First-principles data

At the MS-PBEl level, monoclinic Bi2InSe4Cl (#12) (remark: doubtful: it includes the strain energy of another functional's geometry) shows an enthalpy of formation of -0.42 eV/atom.
At the r2SCAN+D4+SOC level, monoclinic Ca2Cu2Ga (#12) shows a volume of 20.2 Å³ per atom.
At the r2SCAN+D3(BJ) level, rhombohedral KMg4As3 (#166) shows a volume of 24.5 Å³ per atom.
At the r2SCAN meta-GGA level, monoclinic Li2ZnBrCl3 (#8) shows a calculated density of 2.636 g/cm^3, a mean nearest-neighbour distance of 2.326 Å, a lattice constant a of 7.876 Å, a b lattice parameter of 8.043 Å, a cell parameter along the c axis of 5.281 Å and a conventional-cell β of 90.92 degrees.
According to N12, monoclinic RbIBr (#12) has an orientationally averaged electronic relative permittivity εr,∞ of 3.355 and a directionally averaged long-wavelength refractive index of 1.832.
According to r2SCAN meta-GGA, rhombohedral Hf2Co3Al (#166) has a lowest Γ-point phonon frequency excluding acoustic modes (imaginary reported as negative) of 88.62 1/cm.
According to r2SCAN meta-GGA, tetragonal ordered Mg3Ga0.5Al0.5 (#123) has an enthalpy of formation of -0.03 eV/atom.
According to GGA-PBEsol, monoclinic Ca2MgSe3 (#9) has a volume of 31.4 Å³ per atom.
At the r2SCAN meta-GGA level, tetragonal thallium indium ditelluride (#140) (P = 1.5 GPa) shows a theoretical direct gap Eg,dir of 0.907 eV.
At the r2SCAN meta-GGA level, rhombohedral ordered Hf0.25Ti0.75S2 (#166) shows an enthalpy of formation of -1.57 eV/atom.
According to GGA-PBEsol, orthorhombic yttrium(III) selenide (Y2Se3) (#70) (remark: without LO-TO splitting) has a maximum zone-center phonon frequency (no LO-TO splitting) of 226 1/cm.
According to PBEsol+D3(BJ), Ge3Si2C (I-4m2) (-0.5% biaxial strain in the (001) plane) has a near-Fermi-level density of states (DOS, window half-width ≈ 0.2 eV) of 0.049 states/eV per atom.
At the WC level, tetragonal YCu3Ge (#99) (keeping the YPt3Ge lattice) shows a near-Fermi-level density of states (DOS, window half-width ≈ 0.2 eV) of 0.619 states/eV per atom.
At the GGA-PBEsol level, orthorhombic lead chloride (P = 8 GPa) shows a volume of 21.7 Å³ per atom. Measurements on PbCl2 (Pnma) at ambient pressure find a volume of 25.91 Å³/atom (diffraction).
According to GGA-PBEsol, rhombohedral MgCd3SeTe3 (#160) has an enthalpy of formation of -0.56 eV/atom.
According to DD-r2SCANH, Na6OPo2 (P-3m1) has a theoretical bandgap energy of 2.10 eV.
According to mBEEF, LaAu5Zn (I-4m2) has an enthalpy of formation of -0.60 eV/atom.
According to SevenNet-0 (machine-learned potential), monoclinic LuInTa2O8 (#8) has an enthalpy of formation of -2.83 eV/atom.
According to GAM, Pb2SeTe (C2/m) has an enthalpy of formation of -0.37 eV/atom.
According to HSE06+D3, orthorhombic SbNS2Cl6 (#71) (P = 1.5 GPa) has a lattice constant a of 6.927 Å, a b lattice parameter of 7.790 Å, a cell parameter along the c axis of 9.053 Å, a calculated density of 2.805 g/cm^3, a mean nearest-neighbour distance of 2.099 Å and a shortest S–neighbor distance in the first coordination shell of 1.473 Å. Measurements on SbNS2Cl6 (Immm) find a = 7.07, b = 7.976, c = 9.299 Å (diffraction, on the paper's own axes).
At the HSE06 hybrid DFT level, orthorhombic MnCd3O4 (#47) (remark: doubtful) shows a theoretical bandgap energy of 0.40 eV.
According to GGA-PBEsol, CsRbSn2O3 (C2) has a K0 of 22 GPa.
According to AM05, cubic IrRhZnAl (#216) has a near-Fermi-level density of states (DOS, window half-width ≈ 0.2 eV) of 0.253 states/eV per atom and an avg. Fermi velocity vF of 9.016 10⁵ m/s.
According to r2SCAN meta-GGA, tetragonal CGe2Pb5 (#121) has a volume of 30.2 Å³ per atom.
According to mTASK, ZrPbO4 (Cmmm) has a me* of 0.30 mₑ.
According to AM05, Ag2ZnPbS4 (I-4) has an enthalpy of formation of -0.22 eV/atom.
According to MS-PBEl, Mg2CdS2Se (Cmc21) has a me* of 0.25 mₑ.
At the GGA-PBEsol level, cubic MnNi2Ga (#225) shows a magnetic moment per atom of 0.99 Bohr magnetons per atom. Measurements on it find a saturation moment per atom of 1.04 μB.
At the LMBJ level, B2CTe (I-42d) shows a me* of 0.28 mₑ.
According to GGA-PBEsol, Ge3Si7 (R3m) has a hole effective mass (harmonic mean over directions) of 0.178 mₑ, a GH of 58.78 GPa, a polycrystalline Young's modulus (Hill) of 143.7 GPa, an elastic stiffness constant C11 of 172.9 GPa and an elastic stiffness constant C12 of 48.30 GPa.
At the r2SCAN meta-GGA level, tetragonal ordered Hg0.75Zn0.25Te (#121) shows a lowest Γ-point phonon frequency excluding acoustic modes (imaginary reported as negative) of 20.29 1/cm.
At the GGA-PBEsol level, hexagonal Li2Be2PAs (#187) shows an elastic stiffness constant C13 of 14.36 GPa, an elastic stiffness constant C33 of 47.46 GPa, an elastic stiffness constant C44 of 23.80 GPa, a Poisson's ratio from the Hill-averaged bulk and shear moduli of 0.194, a longitudinal wave speed cL in a polycrystal of 6.454 km/s and a transverse acoustic velocity vT in polycrystalline form of 3.979 km/s.